Calculated properties

| Formula | Space group | Case | measured | Functional | Result |
|---|---|---|---|---|---|
| dinickel boride (Ni₂B) | I4/mcm | - | a = 4.991, c = 4.247 Å (XRD) | GGA-PBEsol | unit cell dimension a 4.921 angstrom; lattice parameter c 4.210 angstrom |
| hexagonal caesium magnesium chloride | - | - | a = 7.269, c = 6.187 Å | r²SCAN | unit cell dimension a 7.294 angstrom; lattice parameter c 6.164 angstrom |
| GeSi₃O₈ | C2 | substitutional gallium impurity at the silicon site (Ga_Si) (site 1 of 2), 1 of 6 replaced | - | r²SCAN | unit cell dimension a 7.163 angstrom; unit-cell edge length b 7.133 angstrom; lattice parameter c 6.919 angstrom; average nearest-neighbor distance at the 4-coordinate dopant site 1.817 angstrom; change in average atomic volume 2.538 % |
| NiPt | P6̄m2 | - | - | GGA-PBE | unit cell dimension a 2.721 angstrom; lattice parameter c 4.247 angstrom; ρ 15.47 g/cm³; average nearest-neighbor distance ⟨dNN⟩ 2.641 angstrom; shortest interatomic distance 2.641 angstrom |
| cubic perovskite caesium calcium chloride | Pm3̄m | substitutional sodium impurity at the calcium site (Na_Ca), 1 of 7 replaced | - | LDA | unit cell dimension a 5.237 angstrom; average nearest-neighbor distance at the 6-coordinate dopant site 2.624 angstrom; change in average atomic volume -0.399 % |
| Nb2AlC MAX phase | P63/mmc | Ga substituting for Al, 25% Ga | - | GGA-PBE | unit cell dimension a 3.121 angstrom; lattice parameter c 13.85 angstrom; average nearest-neighbor distance at the 12-coordinate dopant site 2.983 angstrom; change in average atomic volume 0.032 % |
| Al | Fm-3m | In substituting for Al, 6.25% In | - | GGA-PBE | unit cell dimension a 4.093 angstrom; average nearest-neighbor distance at the 12-coordinate dopant site 2.960 angstrom; change in average atomic volume 4.005 % |
| CdZn2O3 | R3 | P substituting for O (site 2 of 4), 1 in 12 | - | r²SCAN | unit cell dimension a 5.859 angstrom; lattice parameter c 16.83 angstrom; average nearest-neighbor distance at the 4-coordinate dopant site 2.331 angstrom; change in average atomic volume 4.825 % |
| Hf3TiNb2N6 | C2/m | - | - | GGA-PBE | unit cell dimension a 13.78 angstrom; unit-cell edge length b 3.160 angstrom; lattice parameter c 6.309 angstrom; ρ 10.63 g/cm³; average nearest-neighbor distance ⟨dNN⟩ 2.201 angstrom; conventional unit cell angle β 104.0 degrees |
| Sn4GeSeTe4 | Cm | - | - | GGA-PBEsol | unit cell dimension a 7.513 angstrom; unit-cell edge length b 4.338 angstrom; lattice parameter c 18.06 angstrom |
| dibismuth tritelluride (Bi₂Te₃) | - | nanosheet | - | GGA-PBEsol | unit cell dimension a 4.337 angstrom; thickness excluding van der Waals radii 7.507 angstrom |
| LiAg₃ | P6₃/mmc | - | - | GGA-PBEsol | unit cell dimension a 5.642 angstrom; lattice parameter c 4.640 angstrom |
| Hf₂CN | P1̄ | substitutional titanium impurity at the hafnium site (Ti_Hf) (next to 2 C and 4 N), 1 of 16 replaced | - | r²SCAN | unit cell dimension a 3.236 angstrom; unit-cell edge length b 5.591 angstrom; lattice parameter c 5.600 angstrom; average nearest-neighbor distance at the 6-coordinate dopant site 2.259 angstrom; change in average atomic volume -0.940 % |
| zinc monoselenide (ZnSe) | - | thin film exposing the (112̄0) face, ~8 Å thick | - | GGA-PBE | unit cell dimension a 6.646 angstrom; unit-cell edge length b 7.011 angstrom; average nearest-neighbor distance ⟨dNN⟩ 2.422 angstrom; thickness excluding van der Waals radii 6.387 angstrom |
| MoSeTe | P-3m1 | - | - | rev-vdW-DF2 | unit cell dimension a 3.418 angstrom; lattice parameter c 13.55 angstrom |
| Ca3AsSb | Pmm2 | La substituting for Ca (6-fold site), under -1% of biaxial strain in the (001) plane (on the ordered crystal's own axes), 5.56% La | - | GGA-PBE | unit cell dimension a 4.745 angstrom; unit-cell edge length b 5.235 angstrom; lattice parameter c 7.301 angstrom; average nearest-neighbor distance at the 6-coordinate dopant site 3.329 angstrom; change in average atomic volume 0.211 % |
| Ta3NbSi4C8 | I-4m2 | - | - | GGA-PBEsol | unit cell dimension a 6.406 angstrom; lattice parameter c 9.548 angstrom |
| MoAl₅ | R3̄c | - | a = 4.951, c = 26.23 Å (diffraction) | GGA-PBE | unit cell dimension a 4.952 angstrom; lattice parameter c 26.29 angstrom |
| Cd2GaTaP4 | Pmm2 | Mg substituting for Ga, 1 in 4 | - | GGA-PBEsol | unit cell dimension a 3.903 angstrom; unit-cell edge length b 8.095 angstrom; lattice parameter c 5.871 angstrom; average nearest-neighbor distance at the 4-coordinate dopant site 2.545 angstrom; change in average atomic volume 1.054 % |
| Sc2AlN3 | C2/m | - | - | r²SCAN | unit cell dimension a 9.685 angstrom; unit-cell edge length b 4.428 angstrom; lattice parameter c 6.153 angstrom; ρ 4.200 g/cm³; average nearest-neighbor distance ⟨dNN⟩ 2.105 angstrom; conventional unit cell angle β 107.8 degrees |
| In₂Sb₂SeTe₅ | Cm | - | - | PBE+D3(BJ) | unit cell dimension a 19.59 angstrom; unit-cell edge length b 4.225 angstrom; lattice parameter c 7.283 angstrom; conventional unit cell angle β 97.49 degrees |
| cobalt monosilicide (CoSi) | R3 | substitutional gallium impurity at the silicon site (Ga_Si) (site 2 of 2), (111)-oriented, in-plane biaxial strain of +1.6%, 1 of 16 sites doped | - | GGA-PBEsol | unit cell dimension a 6.302 angstrom; lattice parameter c 7.559 angstrom; average nearest-neighbor distance at the 13-coordinate dopant site 2.569 angstrom; change in average atomic volume 0.626 % |
| Sn₂SSe | Pmc2₁ | - | - | rev-vdW-DF2 | unit cell dimension a 4.109 angstrom; unit-cell edge length b 4.417 angstrom; lattice parameter c 11.52 angstrom; ρ 5.537 g/cm³; average nearest-neighbor distance ⟨dNN⟩ 2.694 angstrom; average spacing between neighboring layers 5.758 angstrom |
| InGa₂Al₃P₆ | Cm | - | - | GGA-PBEsol | unit cell dimension a 6.769 angstrom; unit-cell edge length b 11.73 angstrom; lattice parameter c 6.758 angstrom; ρ 3.421 g/cm³; average nearest-neighbor distance ⟨dNN⟩ 2.371 angstrom; conventional unit cell angle β 109.5 degrees |